formula; space group; system; method; remark; result; measured
Ca2WO4; I4/mmm; -; r2SCAN+rVV10; -; density of states within about 0.2 eV of the Fermi level 0.322 states/eV per atom; -
C4H10N12O8; C2/c; -; HSE06+D3(BJ); -; calculated band gap 4.3 eV; -
triclinic C24H18N6; P-1; -; rVV10; -; volume 10 Å³/atom; volume = 10.20 Å³/atom (298 K, diffraction)
monoclinic C18H8N4O2; C2/m; external pressure of 1.5 GPa; r2SCAN+D3(BJ); -; volume 9 Å³/atom; C18H8N4O2 (C2/m) at ambient pressure: volume = 10.04 Å³/atom (296 K, diffraction)
orthorhombic Y2HfO5 (yttrium hafnium oxide); Cmcm; (001) plane strained biaxially by +2.4%; DFT (r2SCAN); -; "lattice constant a 4.183 Å; lattice constant b 11.44 Å; lattice constant c 10.65 Å; density 5.686 g/cm³; mean distance to the nearest neighbour 2.129 Å; shortest distance from Hf to its first shell of neighbours 2.021 Å"; -
beta-Mg2P2O7; C2/m; -; DFT (PBEsol); -; calculated band gap 5.4 eV; -
cubic Ta-Pt compound TaPt3; Pm-3m; (110) plane strained biaxially by -2%; EAM (force field); -; "energy relative to the unstrained cell 7.169 meV/atom; mean in-plane stress, positive in tension -3.357 GPa"; -
tetragonal Co-Pt compound CoPt3; P4/nmm; -; PET-OMat-S (machine-learned potential); -; volume 15 Å³/atom; CoPt3 (Pm-3m): volume = 14.06 Å³/atom (diffraction)
BaMgPb; P4/nmm; -; N12; -; volume 34 Å³/atom; -
PdFe5B2; Immm; -; DFT (PBEsol); -; magnetic moment 1.2 μB/atom; -
triclinic C12H4F4Cl2Se2; P-1; -1.5% [010] uniaxial strain, lateral dimensions fixed; r2SCAN+D3(BJ); doubtful; hole mass (harmonic mean over directions) 1.026 m_e; -
hexagonal CaAgAs (calcium silver arsenide); P6_3mc; -; DFT (r2SCAN); -; "lattice constant a 4.465 Å; lattice constant c 7.728 Å; density 5.548 g/cm³; mean distance to the nearest neighbour 2.767 Å; shortest distance from Ag to another atom 2.597 Å"; -
MnCo2Mg3; P4/mmm; on the lattice of MnCo2Tl3; DFT (PBEsol); -; bulk modulus 26 GPa; -
tetragonal Sr2IrPtSi2 (strontium iridium platinum silicide); P-4m2; [100]–[001] shear strain: +3.6%; hybrid DFT (HSE06); -; calculated band gap 0.0 eV; -
tetragonal Co-Cu-Ni compound Co3CuNi4; P4/mmm; constrained to the Co3CuAl4 lattice; mBEEF; -; magnetic moment 1.1 μB/atom; -
monoclinic C8H2F4Se4; C2/m; external pressure of 4.5 GPa; rVV10; doubtful; electron effective mass 1.60 m_e; -
trigonal ScCsTe2O8; P-3m1; -; DFT (PBEsol); -; formation energy -1.6 eV/atom; -
orthorhombic AlSeCl; Pmmn; -; MACE-MPA-0+D3(BJ) (machine-learned potential); -; volume 22 Å³/atom; -
monoclinic C8H8Br4; P2_1/c; external pressure of 0.5 GPa; r2SCAN+D3(BJ); -; volume 13 Å³/atom; C8H8Br4 (P21/c) at ambient pressure: volume = 13.40 Å³/atom (173 K, diffraction)
cubic Li2CaGe (lithium calcium germanide); Fm-3m; -; DFT (PBEsol); -; volume 18 Å³/atom; -
Gd3Co2Zn; P4/mmm; -; PBEsol+U; doubtful; calculated band gap 0.0 eV; -
monoclinic Y4In2O (yttrium indium oxide); P2_1/m; (001) plane strained biaxially by -1%; DFT (PBEsol); -; calculated band gap 0.0 eV; -
Mg3La2O6; R3m; -; AM05; -; calculated band gap 0.9 eV; -
orthorhombic Ca3NbN3 (calcium niobium nitride); Cmcm; -; PET-OMat-S (machine-learned potential); -; bulk modulus 78 GPa; -
monoclinic BaCaAl4O8 (barium calcium aluminum oxide); Pm; (100) plane strained biaxially by -2.25%, remaining dimensions unchanged; HSE12; -; "onset of strong absorption (10 per μm) 7.692 eV; reflectance at 589 nm 7.138 %; refractive index at 589 nm 1.729; extinction coefficient at 589 nm 0.000; refractive index at 193 nm 1.918; extinction coefficient at 193 nm 0.000"; -
monoclinic Co-Fe compound CoFe; C2/m; -; EAM (force field); -; volume 11 Å³/atom; CoFe (Pm-3m): volume = 11.66 Å³/atom (diffraction)
orthorhombic In5AlP5Sb; Pmm2; -; hybrid DFT (HSE06); -; calculated smallest direct gap 0.971 eV; -
monoclinic Pb2HgSnTe4 (lead mercury tin telluride); P2/m; -; N12; -; volume 32 Å³/atom; -
rhombohedral Zr2SnB (zirconium tin boride); R-3m; -; MACE-MPA-0 (machine-learned potential); without LO-TO splitting; highest zone-center phonon 435 cm-1; -
tetragonal PbCdSe2 (lead cadmium selenide); P4/mmm; -; DFT (PBEsol); -; volume 23 Å³/atom; -
hexagonal ZnSiN2; P-6m2; -; rev-vdW-DF2; -; "density of states within about 0.2 eV of the Fermi level 0.284 states/eV per atom; mean Fermi velocity 4.921 10⁵ m/s"; -
monoclinic Sn4SbAs2; C2; -; DFT (PBEsol); -; "density 6.027 g/cm³; mean distance to the nearest neighbour 2.732 Å"; -